| compound | space group | system | method | remark | result | lab value |
|---|---|---|---|---|---|---|
| RbFe(CO3)2 | R-3 | - | r²SCAN | - | computed least direct gap 1.87 eV | - |
| AgCd2InSe4 | Pc, #7 | - | HSE06 | - | computed least direct gap 1.22 eV | - |
| BaBiO2Cl | Cmcm, #63 | - | QSGW | - | least direct gap by QSGW 6.14 eV | band gap = 3.71 eV (powder, UV-vis diffuse reflectance) |
| YCr2Si2C | P4/mmm, #123 | - | r²SCAN | - | density 5.20 g/cm³; cohesive energy 5.13 eV/atom; states at Fermi level 0.43 per eV per atom | - |
| VWC2 | P63/mmc, #194 | - | r²SCAN | - | density 11.02 g/cm³; cohesive energy 7.33 eV/atom; states at Fermi level 0.214 per eV per atom | - |
| BaPt2Zn3 | P6/mmm, #191 | NSP calculation | r²SCAN | - | computed band gap 0.00 eV | - |
| EuPo | Fm-3m | - | r2SCAN+U, with Eu²⁺ and U = 5 eV | - | position of the lowest empty 4f level by r2SCAN+U 9.0 eV; position of the highest filled 4f level by r2SCAN+U -1.3 eV | - |
| CeRuSn | C2/m | - | r²SCAN | - | computed band gap 0.00 eV | - |
| LiVH2 | P4/mmm, #123 | - | r²SCAN | - | formation energy -0.09 eV/atom | - |
| KCuSeF | P4/nmm, #129 | - | r²SCAN | - | formation energy -1.46 eV/atom | - |
| Lu4Rh7Ge6 | Im-3m, #229 | - | r²SCAN | - | formation energy -1.00 eV/atom | - |
| SrCu2Si2 | I4/mmm, #139 | - | GGA-PBE | - | net magnetic moment 0.00 μB/atom | - |
| Zr2BBr2 | R-3m, #166 | - | r2SCAN+rVV10 | - | formation energy -1.35 eV/atom | - |
| Cs5Y3Cr2S10 | P-3m1 | - | r2SCAN+rVV10 | the magnetic order is undecided | net magnetic moment 0.00 μB/atom | - |
| CuCoF6 | P21/c | - | r²SCAN | - | computed least direct gap 1.03 eV | - |
| Ce2Ru5Ge4 | Fmmm | - | r²SCAN | - | largest atomic moment 0.94 μB; magnetisation 0.11 T; size of the spin polarisation at Fermi level 69 %; lead of parallel spins over the best other order 5 meV per magnetic atom | - |
| Ba3Ag2AuBi3 | Cmcm | no spin | r²SCAN | - | volume 33.4 Å³/atom | - |
| Mn2MoO5 | I41/amd, #141 | - | r2SCAN+U | - | computed least direct gap 1.45 eV | - |
| vacancy-ordered double perovskite Rb2ZrCl6 | - | - | G0W0@r2SCAN | - | computed excess of the least direct gap over the band gap by G0W0, before the exciton 0.00 eV | - |
| Na2NiS2 | Ibam | - | r²SCAN | - | net magnetic moment 0.00 μB/atom | - |
| CrMoO4 | Cmmm, #65 | - | PBE+U | - | density 5.39 g/cm³ | - |
| WTcBr6 | P-31m, #162 | - | r2SCAN+U+rVV10 | - | largest atomic moment 1.91 μB; magnetisation 0.00 T | - |
| PON | Cc, #9 | - | HSE06 | - | computed band gap 6.71 eV | - |
| CaS2O6 | R-3m, #166 | - | r²SCAN | - | formation energy -1.91 eV/atom | - |